Formula & Symmetry & System & Theory & Remark & Result & observed \\
\hline
rhombohedral MnBi2Se2Te2 & R3m, #160 & +2% biaxial strain in the (0001) plane & rev-vdW-DF2 & - & unit-cell parameter a 4.279 Å; unit-cell edge length c 38.70 Å; density 7.192 g/cc; ⟨dNN⟩ 2.907 Å; smallest first-neighbour distance of tellurium 2.941 Å; distance from Te to its farthest first-shell neighbor 3.261 Å & - \\
α-Si3N4 & P31c, #159 & +2.4% uniaxial strain along [0001], other dimensions held & LDA & - & hole effective mass (harmonic mean over directions) 1.500 m_e & - \\
tetragonal LuPb2NbO6 & P4/mmm, #123 & - & CHGNet 0.3.0 (machine-learned potential) & without LO-TO splitting & highest-frequency Γ mode without LO–TO splitting 720 1/cm & - \\
GaAl2N3 & P63mc & - & PBEsol+D3(BJ) & doubtful: it includes the strain energy of another functional's geometry & formation enthalpy -1.19 eV atom⁻¹ & - \\
TiSe2 & Pca21 & at 2 GPa & PBE & - & mean atomic volume 20.1 Å3/atom & TiSe2 (P-3m1) at ambient pressure: volume = 21.60 Å³/atom (diffraction) \\
tetragonal TaVO5 & I4mm, #107 & at 4 GPa & PET-OMat-S+D3(BJ) (machine-learned potential) & - & mean atomic volume 16.9 Å3/atom & TaVO5 (Pnma) at ambient pressure: volume = 16.19 Å³/atom (diffraction) \\
IrAsI & - & 2D sheet, -1.5% biaxial strain in its plane & WC & - & electronic density of states near the Fermi level (within about 0.2 eV) 0.826 states/eV per atom & - \\
In2S3 & R-3c & - & HSE06@PBE & - & calculated minimum direct band gap 1.703 eV & In2S3 (β, I41/amd): smallest direct gap = 2.0 eV (300 K, optical) \\
tetragonal PbSn4S5 & I4/mmm, #139 & +0.75% biaxial strain in the (001) plane & PBEsol & - & strain energy per atom 1.274 meV atom⁻¹; half-trace of the in-plane stress tensor (compression negative) 1.173 GPa & - \\
GdAlO3 & Pm-3m & - & PBE & - & formation enthalpy -3.21 eV atom⁻¹ & GdAlO3 (perovskite, Pnma): formation enthalpy = -1785 kJ/mol (298 K) \\
Mg2Cd3Co3O8 & Pm & - & SevenNet-l3i5 (machine-learned potential) & not the ground state & lowest zone-centre optic mode frequency (negative when imaginary) 44.64 1/cm & - \\
WTi3Si4 & Pmm2 & -1% biaxial strain in the (010) plane & PBEsol & - & distance from Si to its farthest first-shell neighbor 2.942 Å; out-of-plane strain normal to (010) 0.692 % & - \\
BaAl2ZrO6 & P4/mmm & - & PBEsol & - & electron band mass 0.59 m_e & - \\
cubic Hf4C3N & Pm-3m, #221 & - & PBE & - & electronic density of states near the Fermi level (within about 0.2 eV) 0.177 states/eV per atom & - \\
hexagonal AlLi & P-6m2, #187 & on the lattice of AlZn & r2SCAN & - & electronic density of states near the Fermi level (within about 0.2 eV) 0.247 states/eV per atom; avg. Fermi velocity vF 9.816 10⁵ m/s & - \\
monoclinic MgWO4 & - & -3% biaxial strain in the (010) plane, other dimensions held & r2SCAN & doubtful & hole effective mass (harmonic mean over directions) 1.491 m_e & - \\